DFT results

Formula; Symmetry; System; experiment; Theory; Remark; Result
Tl3BiF6; Fm-3m; -; -; PBE; -; hole effective mass m_h* harmonically averaged over directions 0.394 mₑ
In2AuSn; P3m1; -; -; SevenNet-l3i5 (machine-learned potential); without LO-TO splitting; maximum zone-center phonon frequency (no LO-TO splitting) 116 cm⁻¹
ordered LiTa0.5Nb0.5O3; R3; -; -; LDA; -; V/N 10.2 Å^3/atom
NaH4BO4; P2_1/c; at 0.5 GPa; -; PBE0@PBE; -; calculated band gap 7.84 eV
LaCuO3; Pm-3m; started as Pm-3m; -; WC; doubtful: it includes the strain energy of another functional's geometry; structural energy difference relative to the R-3c form 18.30 meV/atom
YSc2P3; P4/mmm; -; -; r2SCAN; -; "theoretical density 3.702 g cm⁻³; mean NN distance 2.684 Å; lattice parameter a 3.864 Å; c 16.33 Å; average of the 6 shortest interatomic distances from the P site 2.729 Å"
TiO2; P6_222; -; TiO2 (anatase, I41/amd): smallest direct gap 3.98 eV (experiment quoted from earlier work); mBJ; -; calculated minimum direct energy gap 4.335 eV
HfSeS; P-3m1; +1.5% biaxial strain in the (0001) plane; -; PBE+D3(BJ); -; "lattice parameter a 3.718 Å; c 23.57 Å; theoretical density 6.816 g cm⁻³; mean NN distance 2.617 Å; smallest first-neighbour distance of selenium 2.669 Å; longest Se–X distance (X = first-shell neighbor) 2.669 Å"
Ag2BC2; I4/mmm; -; -; PBE; -; V/N 13.2 Å^3/atom
MnCoPdCu; Pmm2; -; -; PBEsol; -; net magnetic moment μ 1.44 Bohr magnetons per atom
fluorite-type CoSi2; Fm-3m; -0.75% biaxial strain in the (110) plane; -; GFN1-xTB (tight binding); without LO-TO splitting; maximum zone-center phonon frequency (no LO-TO splitting) 346 cm⁻¹
RbLaTiO4; I4mm; -; -; PBEsol; -; V/N 16.2 Å^3/atom
CsTlGe2Cl6; P4/mmm; -; -; MACE-MPA-0 (machine-learned potential); -; lowest zone-centre optic mode frequency (negative when imaginary) -135.6 cm⁻¹
fcc Au; -; -; shear modulus 27 GPa (approximate value), Young's modulus 77 GPa (293 K), C11 194 GPa (single crystal), C12 164 GPa (single crystal, 298 K, adiabatic); optB88-vdW; -; "DOS within ~0.2 eV of E_F 0.293 states/eV per atom; Fermi-surface average of v_F 13.19 10⁵ m/s; G_VRH 18.29 GPa; polycrystalline Young's modulus (Hill) 52.67 GPa; elastic stiffness coefficient c11 160.1 GPa; elastic stiffness coefficient c12 139.9 GPa"
TiNbO4; Pmma; -1.5% uniaxial strain along [010]; -; PBEsol; -; V/N 17.9 Å^3/atom
YAH (YAlO3); -; -; "a = 3.68, c = 10.52 Å (diffraction); YAlO3 (Pnma): density 5.37 g/cm³ (298 K, Ce-activated)"; PBE; -; "lattice parameter a 3.474 Å; c 11.46 Å; theoretical density 4.545 g cm⁻³; mean NN distance 1.945 Å"
Cs2BiPb3; R-3m; -; -; PBEsol; -; V/N 36.9 Å^3/atom
Zn8S5Se3; P3m1; -; -; vdW-DF-cx; -; hole effective mass m_h* harmonically averaged over directions 0.378 mₑ
W2Nb; I4/mmm; on the lattice of W2Mo; -; PBEsol; -; "DOS within ~0.2 eV of E_F 0.380 states/eV per atom; Fermi-surface average of v_F 8.789 10⁵ m/s; Drude plasma energy ħω_p averaged over directions 7.542 eV; basal-plane Drude plasma energy ħω_p 7.722 eV; c-axis Drude plasma frequency 7.168 eV; direction-averaged ρλ 8.710 10⁻¹⁶ Ω m²"
8H-ZnS; P6_3mc; +2% biaxial strain in the (0001) plane; unstrained ZnS (8-layer polytype, P63mc): volume 19.71 Å³/atom (diffraction); PBEsol; -; V/N 19.8 Å^3/atom
GaAlSeS; P3m1; +1.2% biaxial strain in the (0001) plane; -; PBE+D3(BJ); -; out-of-plane strain normal to (0001) -0.646 %
TaNbCrN3; Imm2; -; -; MS2; -; "DOS within ~0.2 eV of E_F 0.347 states/eV per atom; degree of spin polarisation around E_F 15.22 %; highest spin magnetic moment among all atomic sites 2.503 μ_B"
Ba3ZrSn2O9; Cmmm; -; -; PBE0@PBE; -; calculated minimum direct energy gap 4.435 eV
NbMoCN; P3m1; -; -; PBEsol; -; "lattice parameter a 2.905 Å; c 5.747 Å; theoretical density 8.494 g cm⁻³; mean NN distance 2.189 Å; smallest first-neighbour distance of niobium 2.215 Å; longest Nb–X distance (X = first-shell neighbor) 2.244 Å"